Simulation summary

compound	symmetry	system	functional	result	measured
PSeZr	Immm	-	DFT (r2SCAN)	energy of formation -1.30 eV per atom	-
Bi2FGdO4	P4/mmm	-	DFT (r2SCAN)	volume 15.7 Å³ per atom	-
Ca5Mn2Na4Te9	I4/mmm	-	DFT (r2SCAN)	net moment 0.00 μB per atom	-
AuCl6GaRb2	Fm-3m	-	hybrid DFT (HSE06)	calculated band gap 0.57 eV	-
aluminum tantalate	P2/c	-	DFT (r2SCAN)	shear modulus 112 GPa; Young's modulus 289 GPa	-
CoCrInS4	Imma	-	DFT (r2SCAN)	net moment 0.00 μB per atom	-
lutetium tungstate	R32	-	hybrid DFT (HSE06)	calculated least direct gap 5.62 eV	-
F6FeOs	P-1	-	r2SCAN+rVV10	density 6.11 g/cm³; cohesive energy 4.44 eV/atom; states at Fermi level 0.214 per eV per atom	-
B2CsO6Ta	I41/amd	-	DFT (r2SCAN)	energy of formation -2.71 eV per atom	-
Mg4P2Te	R-3m	-	hybrid DFT (HSE06)	calculated least direct gap 2.52 eV; calculated band gap with spin-orbit coupling 1.57 eV	-
Cs2NaP	P63/mmc	-	DFT (r2SCAN)	volume 39.3 Å³ per atom	-
iron oxyhydroxide	Cc	-	r2SCAN+U	largest atomic moment 3.67 μB; magnetisation 0.00 T; lead of parallel spins over the best other order -287.7 meV per magnetic atom	FeO(OH) (Pnma): ordered moment = 3.8 μB (powder, for Fe, quoted from Bocquet and Kennedy); FeO(OH) (α, goethite, Pnma): saturation magnetisation = 0.0025 T (298 K, approximate, weak ferromagnetism of antiferromagnet)
Rb2CuAuBr6	C2/m	-	HSEsol	calculated least direct gap 1.32 eV; calculated band gap with spin-orbit coupling 1.31 eV; density 4.85 g/cm³; energy above competing phases 6 meV/atom	-
sodium trifluoroberyllate	P21/c	-	hybrid DFT (HSE06)	calculated least direct gap 9.66 eV	-
aluminum vanadate	P3121	-	DFT (r2SCAN)	energy of formation -2.83 eV per atom	-
HfPS2Si	P-3m1	-	hybrid DFT (HSE06)	calculated least direct gap 1.85 eV	-
Cr2VO3(OH)3	Cm	-	r2SCAN+U+rVV10	density 4.00 g/cm³; energy above competing phases 31 meV/atom	-
MnO4Te	I41md	-	r2SCAN+U	spin polarisation of a current along its best direction 0.0 %; largest altermagnetic splitting 0.00 eV; mean altermagnetic splitting 0.000 eV; lead of the best altermagnetic order over the best other -62.1 meV per magnetic atom	-
BePrPt2	P6222	non-spin-polarized	DFT-PBE	shear modulus 34 GPa; Young's modulus 94 GPa	-
Cs2Pb2S3	R-3m	-	hybrid DFT (HSE06)	calculated least direct gap 1.28 eV	-
rock-salt tantalum carbide	Fm-3m	-	DFT-PBE	energy of formation -0.59 eV per atom	formation enthalpy = -143.6 kJ/mol (298 K)
CsKO3Sn2	R-3m	-	DFT-PBE	energy of formation -1.39 eV per atom	-
IrNb3	Pm-3n	-	DFT (r2SCAN)	bulk modulus 234 GPa	-
Ag2F5	C2/m	-	DFT (r2SCAN)	largest atomic moment 0.34 μB; magnetisation 0.00 T; lead of parallel spins over the best other order -22 meV per magnetic atom	-
potassium cyanate	Ima2	-	DFT-PBE	net moment 0.00 μB per atom	-
B2MnO6Sn	R-3	-	DFT (r2SCAN)	largest atomic moment 4.29 μB; magnetisation 0.00 T; lead of parallel spins over the best other order -2 meV per magnetic atom	saturation moment per atom = 0.502 μB (powder, in a saturating field, 1.8 K, saturation magnetization in fields up to 14 T)
As2SSe2	Cc	-	HSE06+D3	volume 23.8 Å³ per atom	-
dysprosium tungstate	C2/c	-	DFT (r2SCAN)	energy of formation -2.88 eV per atom	formation enthalpy = -4636 kJ/mol (298 K)
EuPdSb	Pnma	-	DFT-PBE	calculated band gap 0.00 eV	-
orthorhombic magnesium metasilicate perovskite	-	-	r2SCAN0	calculated band gap 9.73 eV	MgSiO3 (enstatite, Pbca): band gap = 8.8 eV (300 K, normal-incidence specular reflectance)
BaLiO4V	I-4	-	hybrid DFT (HSE06)	calculated band gap 5.54 eV	-
Al3Nb3Zn4	Cmmm	-	DFT (r2SCAN)	bulk modulus 139 GPa	-